Simulation summary

## Rb₂MnBr₄ (space group Fmmm), -2% strain applied along the [001] axis
DFT (PBEsol) results
net magnetization: 0.00 Bohr magnetons per atom

## W₄Ru₃Co (space group I4/mmm), using the Ta₄Ru₃Co cell parameters
DFT (r2SCAN) results
net magnetization: 0.25 Bohr magnetons per atom

## MnPd8 (space group I4/mmm)
PBEsol+SOC results
net magnetization: 0.59 Bohr magnetons per atom

## CsCrTe₂ (space group R3m), (0001)-plane biaxial strain: +1%
DFT (r2SCAN) results
net magnetization: 0.75 Bohr magnetons per atom

## MgMnRu₂ (space group R-3m), (0001)-plane biaxial strain: +1.5%
DFT (PBEsol) results
net magnetization: 0.00 Bohr magnetons per atom

## Co3Ru2 (space group P4/mmm)
DFT (r2SCAN) results
net magnetization: 1.10 Bohr magnetons per atom

## BaCo₃O₄ (space group Cmmm)
EV93 results
net magnetization: 0.51 Bohr magnetons per atom

## Gd₂CrO₆ (space group I-42m), using the Gd₂MoO₆ cell parameters
MVS results
net magnetization: 1.56 Bohr magnetons per atom

## CrGaB₂O₆ (space group R-3), +1.5% strain applied along the [0001] axis
hybrid DFT (HSE06) results
net magnetization: 0.30 Bohr magnetons per atom

## TiMnIr (space group Imma)
DFT (r2SCAN) results
net magnetization: 0.00 Bohr magnetons per atom

## FeCo₃Zn₄ (space group P4/mmm)
OFR2 results
net magnetization: 0.75 Bohr magnetons per atom

## SrIrFe (space group Imma)
DFT (LDA) results
net magnetization: 0.89 Bohr magnetons per atom

## CuAl₂O₄ spinel
TPSS results
net magnetization: 0.14 Bohr magnetons per atom

## HfCo₂Ga (space group P4₂/mmc)
DFT (r2SCAN) results
net magnetization: 0.30 Bohr magnetons per atom
expt.: HfCo2Ga (Fm-3m): saturation moment per atom = 0.15 μB

## EuAuP (space group I-4m2)
DFT (r2SCAN) results
net magnetization: 2.32 Bohr magnetons per atom

## B20 MnSi (space group P213), -1% biaxial strain in the (110) plane
DFT (r2SCAN) results
net magnetization: 0.97 Bohr magnetons per atom
expt.: unstrained MnSi (P213): saturation moment per atom = 0.2 μB (below Curie temperature)

## paramelaconite (Cu₄O₃), -2.4% (110) biaxial strain, out-of-plane dimension fixed
hybrid DFT (HSE06) results
net magnetization: 0.29 Bohr magnetons per atom

## Au₇AgCoSn₃ (space group Imm2)
DFT (PBEsol) results
remark: doubtful
net magnetization: 0.08 Bohr magnetons per atom

## TiMoCo₃Pt₃ (space group P-4m2)
WC results
net magnetization: 0.35 Bohr magnetons per atom

## LuMn₂Sn₂ (space group I4/mmm)
PBEsol+U results
remark: not the ground state
net magnetization: 0.00 Bohr magnetons per atom

## Mn₈Co₁₀NiPd (space group I4/mmm), (001)-plane biaxial strain: -1.2%
DFT (r2SCAN) results
net magnetization: 1.87 Bohr magnetons per atom

## CoPd4Ga5 (space group P4/mmm), on the lattice of CoPd4Al5
DFT (r2SCAN) results
net magnetization: 0.10 Bohr magnetons per atom

## C38-type MnAlGe, -0.5% strain applied along the [100] axis
TASK results
net magnetization: 0.99 Bohr magnetons per atom
expt.: unstrained MnAlGe (Cu2Sb type, P4/nmm): saturation moment per atom = 0.567 μB

## MgCdCoAs₂O₈ (space group P1), (001)-plane biaxial strain: +1.6%
DFT (r2SCAN) results
net magnetization: 0.23 Bohr magnetons per atom